When In substituting for Au (site 1 of 2) in Au3Ag (space group I4/mmm) (1 in 24) is calculated with r2SCAN+rVV10+SOC, the electronic density of states near the Fermi level (within about 0.4 eV) is 0.284 states/eV per atom.
When Br at the O position (5-fold site) in Ba4Ir2O9 (space group #164) (1 in 18) is calculated with SOGGA, the electronic density of states near the Fermi level (within about 0.4 eV) is 0.542 states/eV per atom, the electron spin polarization in an energy window around EF is -16.37 %, the net magnetic moment of the simulation cell (spin only) is 4.032 Bohr magnetons and the largest atomic spin magnetic moment is 1.005 Bohr magnetons.
When a neutral Au vacancy (site 2 of 3) in Ca2Au4Ga3Sn (space group P-4m2) (30-atom cell) is calculated with EV93, the electronic density of states near the Fermi level (within about 0.4 eV) is 0.422 states/eV per atom.
We ran TM on Ca5Ir3O12 (space group #189) and found that its electronic density of states near the Fermi level (within about 0.4 eV) is 0.545 states/eV per atom.
When monteponite (CdO) is calculated with OFR2, the electronic density of states near the Fermi level (within about 0.4 eV) is 0.312 states/eV per atom.
We ran DFT (r2SCAN) on As at the Cr position in CrIr3 (space group #221) (1 in 8) and found that its electronic density of states near the Fermi level (within about 0.4 eV) is 0.684 states/eV per atom, its electron spin polarization in an energy window around EF is 34.19 %, its net magnetic moment of the simulation cell (spin only) is 9.374 Bohr magnetons and its largest atomic spin magnetic moment is 2.532 Bohr magnetons.
We ran TM on Bi at the Ti position in TiAu4 (space group #12) (1 in 6) and found that its electronic density of states near the Fermi level (within about 0.4 eV) is 0.553 states/eV per atom.
We ran DFT (LDA) on neutral interstitial Ca in Ca2Ag4Al5 (space group #69) (33-atom cell) and found that its electronic density of states near the Fermi level (within about 0.4 eV) is 0.352 states/eV per atom.
We ran DFT (r2SCAN) on Ag at the Pd position (next to 6 Pd and 8 Sc) in Sc4RhPd3 (space group #123) (1 in 12) and found that its electronic density of states near the Fermi level (within about 0.4 eV) is 0.621 states/eV per atom.
We ran DFT-PBEsol on Br at the O position (6-fold site) in SrCu2O3 (space group #65) (1 in 18) and found that its electronic density of states near the Fermi level (within about 0.4 eV) is 0.321 states/eV per atom.
In the lab, CoPt (P4/mmm) shows an ordered moment of 1.7 μB (for Co, on a powder). When fct CoPt is calculated with WC, the electronic density of states near the Fermi level (within about 0.4 eV) is 1.188 states/eV per atom, the electron spin polarization in an energy window around EF is -57.61 % and the largest atomic spin magnetic moment is 1.890 Bohr magnetons.
When Pb at the Bi position in Ti2Bi (space group #139) (1 in 10) is calculated with DFT (r2SCAN), the electronic density of states near the Fermi level (within about 0.4 eV) is 1.135 states/eV per atom.
When a neutral O interstitial in Ca2Ir4NiP3 (space group P-4m2) (30-atom cell) is calculated with r2SCAN+rVV10, the electronic density of states near the Fermi level (within about 0.4 eV) is 0.515 states/eV per atom.
When a neutral Se vacancy (site 3 of 3) in Pt2Se3Te (space group P2/m) (24-atom cell) is calculated with hybrid DFT (HSE06), the electronic density of states near the Fermi level (within about 0.4 eV) is 0.238 states/eV per atom.
We ran DFT (LDA) on TiCu7Au2 (space group C2/m) and found that its electronic density of states near the Fermi level (within about 0.4 eV) is 0.460 states/eV per atom.
We ran DFT (r2SCAN) on a neutral Hf vacancy (site 3 of 3) in Hf5Ti2C7 (space group #2) (42-atom cell) and found that its electronic density of states near the Fermi level (within about 0.4 eV) is 0.237 states/eV per atom.